Formula & Space group & System & observed & Method & Remark & Result \\
\hline
spinel CdCr2S4 & Fd-3m & +2.25% biaxial strain in the (001) plane & unstrained CdCr2S4 (Fd-3m): volume = 19.05 Å³/atom (diffraction) & r²SCAN & - & volume 20 Å³/atom \\
B2 PtTi & - & - & volume = 16.26 Å³/atom (diffraction) & r²SCAN & - & volume 16 Å³/atom \\
FeSb & P63/mmc, No. 194 & spin-polarized, FM & - & GGA-PBEsol & - & volume 17 Å³/atom \\
TaReS2Te2 & P3m1, No. 156 & - & - & MACE-MPA-0 (machine-learned potential) & doubtful: it includes the strain energy of another functional's geometry & formation energy -0.3 eV/atom \\